[HSE06] wurtzite lithium fluoride (No. 186): average volume per atom = 10 Å3/atom; vs expt.: LiF (Fm-3m): volume = 8.17 Å³/atom (diffraction)
[PBEsol] YNiMnZn intermetallic (No. 160): average volume per atom = 17 Å3/atom
[rVV10] YHSe2 (Pmn21): average volume per atom = 24 Å3/atom
[r²SCAN] MgZnS2 (Pna21), +0.5% biaxial strain in the (001) plane: average volume per atom = 21 Å3/atom